First-principles data

compound & symmetry & system & functional & remark & result & measured \\
\hline
ordered Zn$_{0.5}$Hg$_{0.5}$Br$_{2}$ & - & sheet, +1.2% biaxial strain in its plane & HSE06@PBE & - & calculated bandgap 3.2 eV & - \\
NaBiF6 (sodium hexafluorobismuthate) & R-3, no. 148 & - & SevenNet-0 (machine-learned potential) & - & formation energy -2.1 eV per atom & - \\
ZnTe & - & +1% biaxial strain in the (110) plane & bond-order (force field) & - & volume per atom 28 Å^3/atom & unstrained ZnTe (F-43m): volume 28.22 Å³/atom (diffraction) \\
Ba$_{3}$AlAs$_{3}$ & Cmce & +0.75% shear strain between [010] and [001] & DFT (PBE) & - & harmonic mean of the directional hole effective masses 0.804 m₀; total energy per atom referenced to zero strain 0.126 meV/atom; tangential stress 0.140 GPa & - \\
alpha-NbPd$_{3}$ & - & -0.8% biaxial strain in the (100) plane & r2SCAN meta-GGA & - & volume per atom 15 Å^3/atom & unstrained NbPd3 (I4/mmm): volume 15.01 Å³/atom (diffraction) \\
PtNiGe & P6$_{3}$/mmc & - & PBE+SOC & - & average DOS within approximately ±0.2 eV of the Fermi level 0.602 states/eV per atom & - \\
Hf$_{3}$SiO$_{4}$ & Imm2 & - & DFT-LDA & - & average DOS within approximately ±0.2 eV of the Fermi level 0.366 states/eV per atom & - \\
MgPb$_{3}$Zn$_{2}$Te$_{6}$ & P3m1 & - & DFT (PBEsol) & - & electron band mass 0.58 m₀ & - \\
AlB2-type HoB$_{2}$ & - & -2% biaxial strain in the (0001) plane & WC & - & avg. Fermi velocity v$_{F}$ 0.545 10⁵ m/s; largest atomic spin magnetic moment 3.780 μB & - \\
NaScBi2Sb2 & Pm & - & r2SCAN meta-GGA & - & formation energy -0.4 eV per atom & - \\
BePb3S3Se & R3m & - & DFT (PBEsol) & - & D$_{calc}$ 6.092 g/cm3; ⟨d$_{NN}$⟩ 2.526 Å; a-axis length 3.788 Å; lattice parameter c 53.01 Å; mean bond length between the Pb site and its 4 nearest neighbours 2.886 Å & - \\
HfTa$_{3}$O$_{8}$ & C2/m & - & PET-OMat-S (machine-learned potential) & - & wavenumber of the lowest-lying optical phonon at the Brillouin zone centre (negative if imaginary) -169.1 cm-1 & - \\
SbI$_{3}$ & - & sheet, +0.8% biaxial strain in its plane & DFT-LDA & without LO-TO splitting & ω$_{max}$(Γ) 189 cm-1 & - \\
tetragonal CaTiO$_{3}$ perovskite & - & +2.4% biaxial strain in the (001) plane & r2SCAN meta-GGA & - & strain perpendicular to the (001) plane -1.408 % & - \\
tetragonal perovskite SrTaNO$_{2}$ & - & +1.5% biaxial strain in the (100) plane & PBE+SOC & - & calculated bandgap 0.9 eV & unstrained SrTaNO2 (perovskite, I4/mcm): optical gap 2.1 eV (powder, 298 K, diffuse reflectance onset) \\
SrRuO$_{3}$ & Imma & -1.5% biaxial strain in the (001) plane & DFT (PBEsol) & - & average DOS within approximately ±0.2 eV of the Fermi level 0.496 states/eV per atom; electron spin polarization in an energy window around E$_{F}$ -18.72 %; largest atomic spin magnetic moment 0.931 μB; total energy per atom referenced to zero strain 5.192 meV/atom; half-trace of the in-plane stress tensor (compression negative) -4.427 GPa & SrRuO3 (Pnma): ordered moment 1.4 μB (for Ru, at a low temperature, by neutron diffraction, on a powder) \\
YGa2Al2N5 & Cm & - & DFT (PBE) & - & D$_{calc}$ 5.568 g/cm3; ⟨d$_{NN}$⟩ 2.038 Å; a-axis length 10.09 Å; b 3.038 Å; lattice parameter c 7.633 Å; conventional-cell β 116.1 ° & - \\
ordered Mo$_{0.25}$W$_{0.75}$ & Fm-3m & -2% biaxial strain in the (001) plane & DFT (PBE) & doubtful: the k-mesh, or the interpolation on it, may be too coarse & average DOS within approximately ±0.2 eV of the Fermi level 0.509 states/eV per atom; avg. Fermi velocity v$_{F}$ 5.554 10⁵ m/s & - \\
VSnSe$_{4}$ & - & sheet & DFT (PBE) & - & net magnetic moment μ 0.2 μB/atom & - \\
S & Pbam & +2% uniaxial strain along [001] & PBE+D3(BJ) & - & lattice parameter c 2.576 Å; D$_{calc}$ 2.542 g/cm3; ⟨d$_{NN}$⟩ 2.012 Å; shortest center-to-vertex distance in the S coordination polyhedron 2.012 Å; longest S–neighbour distance in the first coordination sphere 2.012 Å; mean transverse strain ε$_{trans}$ -0.218 % & unstrained S (S8 molecular solid, Fddd): density 2.07 g/cm³ (298 K) \\
Y2GeSiO7 & C2/m & -2% uniaxial strain along [100] & DFT (PBEsol) & - & total energy per atom referenced to zero strain 1.845 meV/atom; uniaxial stress (tension positive) -2.091 GPa & - \\
BaAlGe & P-6m2 & - & r2SCAN meta-GGA & - & volume per atom 28 Å^3/atom & - \\
InGaAl2P4 & Pm & +0.75% uniaxial strain along [010] & r2SCAN meta-GGA & - & electron band mass 0.29 m₀ & - \\
SrNi$_{2}$As$_{2}$ & I4/mmm & -1.2% biaxial strain in the (001) plane & MACE-MPA-0 (machine-learned potential) & - & total energy per atom referenced to zero strain 1.603 meV/atom; half-trace of the in-plane stress tensor (compression negative) -1.140 GPa & - \\
WCrGe$_{2}$Si$_{2}$ & Amm2 & - & DFT (PBE) & - & longest W–neighbour distance in the first coordination sphere 2.737 Å & - \\
HgMnTe$_{2}$ & P-4m2 & +0.75% biaxial strain in the (001) plane & DFT-LDA & - & net magnetic moment μ 0.0 μB/atom & - \\
NbMoPt6 & P-6m2 & -1% uniaxial strain along [0001] & r2SCAN meta-GGA & - & mean transverse strain ε$_{trans}$ 0.294 % & - \\
Li$_{3}$Cr$_{2}$Zn$_{3}$ & P4mm & +1.5% biaxial strain in the (001) plane, other dimensions held & SevenNet-l3i5 (machine-learned potential) & doubtful: it relaxed to a cell whose proportions differ from the given one's by over 8% & total energy per atom referenced to zero strain 1.899 meV/atom; half-trace of the in-plane stress tensor (compression negative) 1.272 GPa & - \\
AsPF$_{10}$ & P-1 & - & PBE+D3(BJ) & - & D$_{calc}$ 3.049 g/cm3; ⟨d$_{NN}$⟩ 1.688 Å; a-axis length 5.262 Å; b 5.376 Å; lattice parameter c 7.022 Å; mean bond length between the As site and its 6 nearest neighbours 1.805 Å & - \\
VSn3S8 & - & sheet & DFT (PBE) & doubtful: it includes the strain energy of another functional's geometry & formation energy -0.4 eV per atom & - \\
Ga$_{2}$In$_{2}$AsSb$_{3}$ & Pm & -2% biaxial strain in the (100) plane & DFT (PBEsol) & - & volume per atom 29 Å^3/atom & - \\
MgNiFe4O8 & R3m & +1.12% shear strain between [11-20] and [0001] & DFT (PBE) & - & ⟨d$_{NN}$⟩ 1.953 Å; shortest center-to-vertex distance in the O coordination polyhedron 1.896 Å; longest O–neighbour distance in the first coordination sphere 2.102 Å & - \\